DFT results

1. Bi3PtGe6O18 (P1): DFT-r2SCAN (remark: the magnetic order is undecided) magnetization M 0.04 μB per atom
2. (101) TbIrGa3 surface (Pnma, No. 62): the study of adsorption in HSE06+D4 (starting from r²SCAN's structures) E_ads(H) from HSE06+D4 -0.56 eV, E_ads(S) from HSE06+D4 -2.679 eV, HSE06-D4 adsorption energy of H relative to that of S 2.11 eV
3. Fe3Rh (P4/mmm, No. 123): DFT-r2SCAN modulus of elasticity in shear 93 GPa, elastic modulus 243 GPa
4. Y2Ti3O9 (Pnma, No. 62): DFT-r2SCAN mass density 4.71 g cm⁻³, decomposition energy (negative if stable) 52 meV atom⁻¹, crystal binding energy relative to isolated atoms 6.95 eV/atom
5. TcAl4 (Cm): DFT-r2SCAN magnetization M 0.00 μB per atom
6. La3YO6 (Ia-3): DFT-HSE06 ΔE_f -3.56 eV/atom
7. LaAgOS (P4/nmm, No. 129): a fit to the RPA's screening (on r²SCAN's bands) screening parameter μ 1.36 Å⁻¹
8. YGG (Y3Ga5O12): the study of doping limits (r²SCAN, against HSE06's band edges) n-type pinning energy below the CBM 0.06 eV, VBM-referenced Fermi energy at the hole-doping limit 1.01 eV
9. Hf4NiGe4 (C2/m, No. 12): DFT-r2SCAN ΔE_f -0.69 eV/atom
10. In2Se2S (I41md, No. 109): r²SCAN+rVV10 mass density 4.23 g cm⁻³, decomposition energy (negative if stable) 86 meV atom⁻¹, crystal binding energy relative to isolated atoms 3.38 eV/atom
11. CsAg3Se2 (C2/m, No. 12): r²SCAN+rVV10 mass density 6.63 g cm⁻³, decomposition energy (negative if stable) -19 meV atom⁻¹, crystal binding energy relative to isolated atoms 3.14 eV/atom
12. ZnPtO3 (R-3, No. 148): DFT-r2SCAN ΔE_f -1.01 eV/atom
13. (10-11) ScMoSi surface (P-62m, No. 189): DFT-r2SCAN surface energy σ 2.05 J/m2
14. BaMnF5 (P212121, No. 19): r²SCAN+rVV10 (remark: the magnetic order is undecided) magnetization M 0.57 μB per atom
15. ordered Mg0.5Zn0.5S (P-4m2, No. 115), Cu_i: the study of a defect (r²SCAN, against HSE06's band edges, with one trapped carrier's self-interaction removed) defect formation energy for a midgap Fermi level, minimized over the allowed atomic chemical potentials 1.03 eV, interstitial formation energy at mid-gap (elemental reference) 1.03 eV
16. ordered ZnGeSb0.5P1.5 (C2, No. 5): a fit to the RPA's screening (on r²SCAN's bands) screening parameter μ 1.23 Å⁻¹
17. Bi12CoO20 (I23, No. 197): DFT-r2SCAN (remark: the magnetic order is undecided) largest local moment 2.93 Bohr magnetons, volume magnetization μ_0M 0.11 T, FM stabilisation energy against the most favourable competing order 0.0 meV per magnetic atom
18. Ba2YCu4O8 (Cmmm, No. 65): DFT-r2SCAN magnetization M 0.00 μB per atom
19. BiRuO5 (P1): r²SCAN+rVV10 mean atomic volume 15.8 Å3/atom
20. (310) Sr3Ag2 surface (P4/mbm, No. 127): DFT-r2SCAN (remark: on (310), next to Sr) r2SCAN energy of N2 fragments coadsorbed on neighboring sites -1.12 eV
21. (301) Sr2CuTeO6 surface (I4/m, No. 87): DFT-r2SCAN surface energy σ 1.21 J/m2
22. Ta3Pd3Te14 (P21/m), neutral Te vacancy, Te-rich: r²SCAN+rVV10 energy of formation 1.16 eV
23. microcline KAlSi3O8: DFT-r2SCAN mass density 2.54 g cm⁻³, decomposition energy (negative if stable) -18 meV atom⁻¹, crystal binding energy relative to isolated atoms 6.21 eV/atom; vs expt.: density 2.5 g/cm³ (microcline), cohesive energy 5.8108 eV per atom (microcline, 298 K, thermochemical)
24. NdCo9Ga4 (I4/mcm, No. 140): DFT-r2SCAN ΔE_f -0.17 eV/atom
25. CaCd24Be7O32 (Cm, No. 8): DFT-HSE06 calculated E_g (with SOC) 1.89 eV, mass density 6.35 g cm⁻³, decomposition energy (negative if stable) 86 meV atom⁻¹
26. (103) BaPt5Si2 surface (Immm, No. 71): DFT-r2SCAN E_vac − E_F 3.91 eV
27. Tl3Sb2Cl9 (Pnma, No. 62): DFT-HSE06 calculated direct band gap 3.26 eV
28. ScNbNi6 (P63/mmc, No. 194): DFT-r2SCAN bulk modulus B 197 GPa
29. CaBiO3 (P21/c, No. 14): r²SCAN+rVV10 mass density 6.94 g cm⁻³, decomposition energy (negative if stable) 18 meV atom⁻¹, crystal binding energy relative to isolated atoms 4.72 eV/atom
30. ScZr2Sb (I-4, No. 82): DFT-r2SCAN bulk modulus B 93 GPa
31. GdHfN2 (R-3m, No. 166): DFT-r2SCAN mass density 11.47 g cm⁻³, decomposition energy (negative if stable) -28 meV atom⁻¹, crystal binding energy relative to isolated atoms 6.89 eV/atom, density of states at the Fermi energy 0.24 per eV per atom
32. SrLuCuS3 (Cmcm): DFT-r2SCAN mean atomic volume 21.1 Å3/atom; vs expt.: volume 21.15 Å³/atom (298 K, diffraction)